[r2SCAN] CsPt3Tl (space group P-3m1): mass per unit volume = 8.42 g/cm3, cohesive energy = 3.98 eV per atom, DOS at the Fermi level = 0.91 per eV per atom
[r²SCAN+rVV10] Br3CdIn (space group Pnma): mass per unit volume = 5.27 g/cm3, decomposition energy (negative if stable) = -1 meV per atom, cohesive energy = 2.61 eV per atom
[PBEsol] CoNi5Sn4Ti4 (space group I-42m): cell volume per atom = 15.1 Å³/atom
[r2SCAN] Na5NiO3Se (space group Pmc21): ΔHf = -1.30 eV per atom
[PBE] LaZn2 (space group P6/mmm): G = 22 GPa, Young's modulus = 58 GPa
[r2SCAN] defect chalcopyrite CdGa2Se4 (space group I-4): r2SCAN electronic dielectric constant = 6.55; vs experimental value: electronic permittivity = 6.2 (along c)
[r²SCAN+U] Cs2F6FeI (space group P4/m): mass per unit volume = 4.33 g/cm3, decomposition energy (negative if stable) = 151 meV per atom
[r2SCAN] LuTiSi (space group P4/nmm), no spin: cell volume per atom = 19.4 Å³/atom
[r²SCAN+rVV10] CrPSe3 (space group P-1): mass per unit volume = 4.79 g/cm3, decomposition energy (negative if stable) = 24 meV per atom, cohesive energy = 3.53 eV per atom
[r²SCAN+U] Fe3MgO10P2 (space group P21/m): cell volume per atom = 11.1 Å³/atom
[r2SCAN] sodium cobalt oxide (space group Pna21): cell volume per atom = 13.2 Å³/atom
[r2SCAN] BeGe3Nb2Zr3 (space group P63/mcm): ΔHf = -0.71 eV per atom
[r2SCAN] BHS (space group P213): ΔHf = -0.33 eV per atom
[PBE] LaPtSn (space group P63/mmc): cell volume per atom = 25.0 Å³/atom; vs experimental value: LaPtSn (Pnma): volume = 23.63 Å³/atom (diffraction)
[PBE] Nd3Pt4Al4 (space group Immm) (remark: 4f moments left out): net magnetization = 0.00 Bohr magnetons per atom
[r2SCAN] manganese monogermanide (space group P63/mmc): cell volume per atom = 16.3 Å³/atom
[r²SCAN+U] KBa2CoO4 (space group C2/c): net magnetization = 0.50 Bohr magnetons per atom
[r²SCAN+U] CdF6MoNa (space group P321): cell volume per atom = 14.3 Å³/atom
[r²SCANh] KAgO (space group I4/mmm): ΔHf = -0.87 eV per atom
[r2SCAN] Sc2TiCrC4 (space group Immm): G = 146 GPa, Young's modulus = 350 GPa
[PBE] B2OsSc (space group Pnma): cell volume per atom = 11.4 Å³/atom
[HSE06] Li2Ni2TeO6 (space group Cm): largest local moment = 1.69 μB, volume magnetization μ0M = 0.00 T, E(lowest non-FM order) − E(FM) = -3 meV per magnetic atom
[PBE] H5Li3Zn (space group I4/mcm): computed Eg (direct) = 3.65 eV
[r²SCAN+rVV10] LiN2Nb (space group Pc): ΔHf = -1.11 eV per atom